Calculated properties

r2SCAN gives Mg₂Zn₂SeTe₃ (space group R3m, rhombohedral) (+2% strain along [11-20], no Poisson relaxation) a calculated band gap of 1.96 eV.
r2SCAN+D4 predicts that ZnMgSr₂ (space group Cmmm, orthorhombic) has a calculated band gap of 0.00 eV.
PBEsol predicts that ZnMg₄O₅ (space group I4/m, tetragonal) (+1.5% (100) biaxial strain) has a calculated band gap of 3.12 eV.
HISS predicts that Ti2Bi (space group I4/mmm) has a calculated band gap of 0.00 eV.
HSE06 gives ScLuGe₂O₇ (space group C2, monoclinic) a calculated band gap of 5.97 eV.
HSE06 gives ZnCdMg₆Te₈ (space group P4/mmm, tetragonal) a calculated band gap of 0.00 eV.
HISS+SOC predicts that Mg₄SeTe₃ (space group I-42m, tetragonal) has a calculated band gap of 3.21 eV.
HSE06 predicts that NiRu₂ (space group P-3m1, trigonal) (+2.4% (0001) biaxial strain) has a calculated band gap of 0.00 eV.
evGW0@r2SCAN predicts that Sr2YSbO6 (space group C2/m) has a calculated band gap of 6.41 eV.
HSE06 gives anti-K2NiF4-type Bi₂Ca₄O (sheared by +4.5% between the [100] and [001] axes) a calculated band gap of 1.37 eV.
r2SCAN+SOC predicts that Al₂B₃P₄As (space group R3m, rhombohedral) has a calculated band gap of 0.73 eV.
GW (G₀W₀@PBE) gives CaNaP (space group F-43m, cubic) a calculated band gap of 2.84 eV.
r2SCAN gives Ca3S2Se (space group P-3m1) (-3.6% biaxial strain in the (10-10) plane) a calculated band gap of 2.34 eV.
HSE06 predicts that Mo₆Nb (space group R-3m, rhombohedral) has a calculated band gap of 0.00 eV.
r2SCAN gives GaRh₂Ge (space group Fm-3m, cubic) a calculated band gap of 0.00 eV.
SOGGA gives PtRh (space group P4/nmm, tetragonal) a calculated band gap of 0.00 eV.
HSEsol gives HgSbP (space group P3m1) a calculated band gap of 0.00 eV.
DD-r2SCANH gives PdSrH₆ (space group R-3m, rhombohedral) a calculated band gap of 3.38 eV.
HSE06 gives YCaSeS (space group R3m, rhombohedral) a calculated band gap of 0.00 eV.
r2SCAN predicts that Zn₂Pb₃SeTe₄ (space group R3m, rhombohedral) has a calculated band gap of 0.00 eV.
SG4 predicts that MoPdGa (space group P-6m2) has a calculated band gap of 0.00 eV.
HISS gives Ga₂STe₂ (space group Imm2, orthorhombic) a calculated band gap of 2.70 eV.
GAM gives Ti₂CdC (space group Cm, monoclinic) a calculated band gap of 0.00 eV.
rMS-RPBEl predicts that Zn₂OS (space group I-42d, tetragonal) has a calculated band gap of 1.42 eV. Experimentally, ZnO0.5S0.5 (alloy) has a band gap of 2.6 eV (film).
OFR2 predicts that HgZn₂AsI₃ (space group Pm, monoclinic) has a calculated band gap of 0.92 eV.
evGW@r2SCAN predicts that SbN₉ (space group R-3, rhombohedral) (at a pressure of 4 GPa) has a calculated band gap of 4.53 eV.
HSE06 gives B₂CTe (space group I-42d, tetragonal) (at a pressure of 5 GPa) a calculated band gap of 0.89 eV.
GW (G₀W₀@PBEsol) predicts that GaInNa₂S₄ (space group I-4, tetragonal) has a calculated band gap of 3.63 eV.
HSE06 predicts that orthorhombic MgSiN2 (space group Pna21) (+1.5% biaxial strain in the (100) plane) has a calculated band gap of 5.37 eV. Measurements on unstrained MgSiN2 (wurtzite-type superstructure, orthorhombic, Pna21) find a band gap of 5.6 eV (powder, X-ray absorption and emission spectroscopy).
rVV10 predicts that CuC₂N₃ (space group Cmcm, orthorhombic) (-1% (001) biaxial strain) has a calculated band gap of 1.98 eV.
HISS gives Ca3Sr3As4P2 (space group P-62m) (on the lattice of Ba3Sr3As4P2) a calculated band gap of 0.61 eV.
HSE06 gives HfCu₂Ba₂S₅ (space group C2/m, monoclinic) a calculated band gap of 1.08 eV.